DFT results

Cu4Ni2Co in Imm2 was studied in EAM (force field), where its softest optical mode frequency at q = 0 (negative if unstable) equals 72.53 1/cm.

SnTl2GeCl6 in Pm was studied in AM05, where its formation enthalpy equals -1.09 eV/atom.

MnMg3 in Pm-3m was studied in DFT-LDA, where its DOS near EF (about ±0.2 eV) equals 0.764 states/eV per atom, its Fermi-surface average of vF equals 4.262 10⁵ m/s, its spin polarisation near the Fermi level equals -51.69 % and its largest local spin magnetic moment μ_spin equals 3.370 μ_B.

tetragonal RuSrO3 in I4/mcm (-1.2% [100] uniaxial strain) was studied in AM05, where its DOS near EF (about ±0.2 eV) equals 0.592 states/eV per atom, its spin polarisation near the Fermi level equals -15.53 % and its largest local spin magnetic moment μ_spin equals 1.045 μ_B. Experiment gives RuSrO3 (Pnma) an ordered moment of 1.4 μB (for Ru, at a low temperature, by neutron diffraction, on a powder).

Within DFT (PBEsol), Zn3SSe2 in Imm2 is found to have a formation enthalpy of -0.71 eV/atom.

PdTe2 in P-3m1 (+3.6% biaxial strain in the (0001) plane, other dimensions held) was studied in DFT (PBEsol), where its softest optical mode frequency at q = 0 (negative if unstable) equals 71.69 1/cm.

Within DFT (PBEsol), trigonal Te in P3121 (remark: doubtful) is found to have a shear modulus (VRH average) of 23.52 GPa, a Young's modulus E in the Hill approximation of 58.11 GPa, an elastic stiffness constant C11 of 53.90 GPa, an elastic stiffness constant C12 of 13.10 GPa, an elastic stiffness constant C13 of 33.72 GPa and an elastic stiffness constant C33 of 88.43 GPa. Measurements on Te (P3121) find a shear modulus of 16 GPa (trigonal), a Young's modulus of 41.369 GPa, a C11 of 33 GPa (single crystal), a C12 of 9 GPa (single crystal, 293 K, ultrasonic), a C13 of 25 GPa (trigonal, adiabatic) and a C33 of 71 GPa (single crystal).

GaAgSSe in R3m was studied in optB88-vdW (remark: without LO-TO splitting), where its top zone-centre optical mode equals 294 1/cm.